When LaPt5 (#191) is calculated with DFT (PBEsol), the volume is 18 Å³ per atom. When it is measured, the volume is 18.42 Å³/atom (diffraction).

When Fe substituting for Pd in Pd2PtNi5 (P4/mmm) (25% Fe) is calculated with DFT (PBE), the electronic DOS in a window of about ±0.4 eV centered on the Fermi energy is 1.294 states/eV per atom, the spin polarization near EF is -53.00 %, the net μ_spin per cell is 11.02 Bohr magnetons and the largest local magnetic moment (spin contribution) is 2.915 Bohr magnetons.

We ran DFT (PBE) on an ordered Ta0.5Nb0.5C(11-20) slab (#187) (4.5 Å film) and found that its surface energy is 2.6 J m⁻².

We ran DFT (r2SCAN) on Co replacing Ga (CoGa) (site 1 of 2) in ordered In0.5GaAl0.5O3 (#8) (1 in 6) (remark: doubtful) and found that its calculated maximum gap around the Fermi energy is 0.861 eV.

We ran optB86b-vdW on a Mo2W(001) slab (#69) (20.0 Å film) (remark: doubtful: it includes the strain energy of another functional's geometry) and found that its surface energy is 3.2 J m⁻².

We ran DFT (PBE) on germanium(II) fluoride (GeF2) (#92) and found that its mean electronic dielectric constant ε∞ is 2.776, its static refractive index n(0) averaged over directions is 1.666 and its birefringence (ne − no) is 0.012.

We ran DFT (PBE) on S replacing F (SF) in cesium sodium yttrium fluoride (Cs2NaYF6) (#225) (8.33% S) and found that its doped-site bond distance d_avg, averaged over the 2 nearest neighbours is 2.755 Å and its ΔV_atom/V_atom is 8.614 %.

We ran PET-OMAD-S (machine-learned potential) on a Nb3Te4(0001) slab (#176) (3.6 Å film) and found that its surface energy is 0.6 J m⁻².